First-principles data

Within r2SCAN, Co$_5$B$_3$O$_9$F (Cm) is found to have a magnetic moment of 0.17 μB per atom.
Within PBE, Fe$_2$Pd (I4/mmm) (on the lattice of Fe2Ni) is found to have a magnetic moment of 1.75 μB per atom.
Within RPBE, VFe$_2$ (P$\bar{3}$m1) is found to have a magnetic moment of 0.71 μB per atom.
RbVCl$_3$ (P6$_3$/mmc) (+0.75% biaxial strain in the (0001) plane) was studied in PBEsol, where its magnetic moment equals 0.60 μB per atom.
FeCo$_9$ (Amm2) was studied in r2SCAN, where its magnetic moment equals 1.86 μB per atom.
TaMoIrCo$_5$ (Amm2) (+3% biaxial strain in the (001) plane) was studied in LDA, where its magnetic moment equals 0.14 μB per atom.
Ba$_2$Ni$_3$AgO$_6$ (Fmmm) was studied in PBE+U, where its magnetic moment equals 0.25 μB per atom.
ZnCo2Ge (Fm-3m) (on the lattice of FeCo2Ge) was studied in RPBE, where its magnetic moment equals 0.11 μB per atom.
Within LDA, CoCO$_3$ (cobalt(II) carbonate) (R$\bar{3}$c) is found to have a magnetic moment of 0.00 μB per atom.
Within PBE, BaMnGe (P4/nmm) (-0.8% biaxial strain in the (001) plane) is found to have a magnetic moment of 0.00 μB per atom.
Within PBE, TiAlSc$_2$O$_6$ (R32) is found to have a magnetic moment of 0.10 μB per atom.
Co$_3$Pt$_2$Cu$_3$Al$_8$ (Pmm2) (+2.4% biaxial strain in the (001) plane) was studied in LDA (remark: doubtful: the run may have ended in a false, metastable or unconverged electronic or spin state), where its magnetic moment equals 0.01 μB per atom.
FeCl$_2$ (iron(II) chloride) (C2/m) (on the lattice of MnCl2) was studied in HSEsol, where its magnetic moment equals 0.00 μB per atom. Experimentally, unstrained FeCl2 (R-3m) has a saturation moment per atom of 1.467 μB (single crystal, in a saturating field, 4.2 K, saturation magnetisation above the metamagnetic transition).
Fe$_2$IrPd (P4/mmm) (+1.6% biaxial strain in the (001) plane) was studied in RPBE, where its magnetic moment equals 0.00 μB per atom.
BaSrNiWO$_6$ (F$\bar{4}$3m) (+0.8% uniaxial strain along [001]) was studied in PBEsol, where its magnetic moment equals 0.20 μB per atom.
NiPS$_3$ (nickel thiophosphate) (C2/m) (+0.5% biaxial strain in the (001) plane) was studied in r2SCAN, where its magnetic moment equals 0.00 μB per atom.
Within HSE06, MnSeO$_4$ (manganese selenate) (Cmcm) (remark: not the ground state) is found to have a magnetic moment of 0.83 μB per atom.
Within PBE, CoNi2Cu (C2/m) (+1% biaxial strain in the (001) plane) is found to have a magnetic moment of 0.69 μB per atom.
RuNbO4 (Cmmm) was studied in HSE06, where its magnetic moment equals 0.00 μB per atom.
Within AM05, Fe$_8$CoNi$_3$ (P$\bar{3}$m1) is found to have a magnetic moment of 1.79 μB per atom.
BaCaRu$_2$O$_6$ (Imm2) was studied in HSEsol, where its magnetic moment equals 0.40 μB per atom.
Within LDA, VSnSe$_4$ (P3m1) is found to have a magnetic moment of 0.18 μB per atom.
TbH$_2$ (terbium dihydride) (Fm$\bar{3}$m) (-0.75% biaxial strain in the (111) plane) was studied in LDA (VWN) (remark: not the ground state), where its magnetic moment equals 1.97 μB per atom.
An isolated sheet of CoCrS$_2$Br$_2$ was studied in optB88-vdW, where its magnetic moment equals 0.50 μB per atom.
Sr$_2$FeVO$_6$ (P4/mmm) was studied in PBEsol, where its magnetic moment equals 0.30 μB per atom.
Within r2SCAN, BaSrRu$_2$O$_6$ (Fm$\bar{3}$m) is found to have a magnetic moment of 0.41 μB per atom.
MoSeO$_4$ (P2/m) was studied in PW91, where its magnetic moment equals 0.00 μB per atom.
Within PBEsol, Fe (I4/mmm) (-0.5% biaxial strain in the (001) plane) is found to have a magnetic moment of 0.00 μB per atom. When Fe (bct, I4/mmm) is measured, the saturation moment per atom is 2.2 μB (40 K, 0.8 nm film on MgO(001), Au capped, polarised neutron reflection).
CrNbS2Se2 (P2/m) (-2.4% uniaxial strain along [010]) was studied in rev-vdW-DF2, where its magnetic moment equals 0.40 μB per atom.
Within PBE, MnS (manganese(II) sulfide) (P6$_3$/mmc) (-2.4% uniaxial strain along [11-20]) is found to have a magnetic moment of 0.00 μB per atom.
Mn$_2$Cu$_3$ (C2/m) was studied in TPSS, where its magnetic moment equals 1.35 μB per atom.
VSe2 (P-3m1) was studied in rev-vdW-DF2 (remark: not the ground state; doubtful), where its magnetic moment equals 0.17 μB per atom.